Computed values

At the LDA level, Si2GeSn(11-20) surface in P3m1 (H-terminated 8.2 Å slab) shows an ionization potential of 4.89 eV.
At the GGA-PBE level, SnGe4Se2Te3 in Cm (remark: doubtful: it includes the strain energy of another functional's geometry) shows an energy of formation of -0.16 eV per atom.
According to vdW-DF-cx, a neutral Te-on-Pt antisite in PtTe2 in P-3m1 (27-atom cell, Te-rich) (remark: doubtful: it includes the strain energy of another functional's geometry) has a defect formation energy of 0.91 eV.
At the GGA-PBE level, In3Ga2As5 in Cm shows an energy of formation of -0.27 eV per atom.
At the GGA-PBEsol level, a two-dimensional crystal of InVSe4 in P2/m (1 monolayer) shows a density of states within about 0.2 eV of the Fermi level of 0.619 states/eV per atom, a spin polarisation near the Fermi level of 25.77 % and a largest spin moment on one atom of 0.516 μB.
At the GGA-PBEsol level, Cd5S4Se in R3m shows an energy of formation of -0.60 eV per atom.
According to LDA, wurtzite AlAs(10-10) surface in P6_3mc (film 10.4 angstroms in thickness) has an electron affinity of 3.89 eV. In experiments on AlAs (F-43m), the electron affinity is 3.5 eV (300 K).
According to r²SCAN, a neutral C interstitial in Zr3C2 in R-3c (30-atom simulation cell, C-rich chemical potentials) has a defect formation energy of -1.83 eV.
At the GGA-PBEsol level, the (010) surface of Li5AlO4 in Pmmn (6.4 Å film) shows an electron affinity of 1.70 eV.
At the vdW-DF-cx level, a neutral Zn vacancy (site 4 of 4) in MgZn2O3 in P3m1 (36-atom cell, from the pure elements) (remark: doubtful: it includes the strain energy of another functional's geometry) shows a defect formation energy of 6.16 eV.
At the SevenNet-l3i5 (machine-learned potential) level, K2ZrF6 in C2/c shows a volume of 15.3 Å³ per atom. In experiments on it, the volume is 14.49 Å³/atom (295 K, diffraction).
At the PBE+D3 level, Ba3Sr2Al9 in R3m shows a density of states within about 0.4 eV of the Fermi level of 0.468 states/eV per atom.
At the GGA-PBE level, In2Al3As4Sb(11-20) surface in R3m (film 8.5 angstroms in thickness) shows an ionization potential of 5.07 eV.
At the GGA-PBEsol level, Cd2Mg2S3Te in Pm shows a mean electron mass of 0.18 electron masses.
According to GGA-PBEsol, rock-salt HfC in Fm-3m (remark: doubtful: it includes the strain energy of another functional's geometry) has an energy of formation of -0.99 eV per atom. In experiments on HfC (Fm-3m), the formation enthalpy is -225.9 kJ/mol (cubic, 298 K).
At the GGA-PBEsol level, a Ga dopant on a Si site (site 2 of 2) in LuSi2NbO8 in I-4m2 (sublattice concentration 1/6) (remark: doubtful) shows a net spin moment of the cell of 0.326 μB and a largest spin moment on one atom of 0.024 μB.
At the LDA level, an Al dopant on a Ge site (site 6 of 7) in Ge7C in Cm (x_Al = 14.3%) (remark: doubtful) shows a density of states within about 0.4 eV of the Fermi level of 0.137 states/eV per atom.
At the GGA-PBE level, a Fe dopant on a Si site in a sheet of GeCr2SiSe6 (sublattice concentration 1/4) shows a lattice constant a of 6.340 Å, a height between the outermost atoms of 3.357 Å, a mean distance from the doped site to its 4 nearest neighbours of 2.337 Å and a change in area per atom of 0.626 %.
At the GGA-PBE level, HfSiO4(010) surface in Cmmm (film 6.5 angstroms in thickness) (remark: doubtful: it includes the strain energy of another functional's geometry) shows a surface energy of 0.95 J/m².
According to r²SCAN+SOC, MoSi3C4 in P3m1 (remark: doubtful: the average over energy may be far from the value at the Fermi level itself, and can even change the other way) has a density of states within about 0.4 eV of the Fermi level of 0.279 states/eV per atom.
According to GGA-PBE, a thin film exposing the (11-20) face of GaAl2Sb3 (t_film ≈ 9 Å, surface ∥ parent {110}_cubic) has an ionization potential of 4.75 eV.
According to LDA, MnS(001) surface in Fm-3m (film 14.9 angstroms in thickness) (remark: not the ground state) has a surface energy of 0.70 J/m².
According to HSE06@PBE, layered hexagonal AlN(0001) surface (film 6.3 angstroms in thickness) has a calculated band gap of 4.41 eV. Experiment gives bulk AlN (phase not stated) a band gap of 6.2 eV (298 K, second group's measurement, ±0.1 eV, optical absorption).
According to GGA-PBE, the (001) surface of Cs2AgF4 in I4/mmm (22.2 Å film) has a work function of 4.17 eV.
According to PBEsol+D3(BJ), LaIn3(111) surface in Pm-3m (film 8.2 angstroms in thickness) has a density of states within about 0.2 eV of the Fermi level of 0.891 states/eV per atom.
At the GGA-PBEsol level, a neutral V-on-Ir antisite in A15 V3Ir in Pm-3n (32-atom cell) shows a density of states within about 0.4 eV of the Fermi level of 0.806 states/eV per atom.
At the rSCAN level, the (11-20) surface of HgZnSeTe in R3m (6.5 Å film) (remark: doubtful: it includes the strain energy of another functional's geometry) shows a surface energy of 0.27 J/m².
At the GGA-PBEsol level, MgInAlO4 in R3m shows a volume of 11.2 Å³ per atom.
According to r²SCAN, β-tin Si(001) surface (film 4.6 angstroms in thickness) has a density of states within about 0.2 eV of the Fermi level of 0.388 states/eV per atom.
According to PBE+D4, a two-dimensional crystal of SbPO4 in P2_1/m (2 monolayers) has a mean electron mass of 3.18 electron masses.
At the PW91 level, Si3C(100) surface in Pmn2_1 (film 5.0 angstroms in thickness) (remark: doubtful: it includes the strain energy of another functional's geometry) shows a surface energy of 1.32 J/m².
According to HSE06, rock-salt BaTe(110) surface (film 10.0 angstroms in thickness) has a calculated smallest direct gap of 2.545 eV.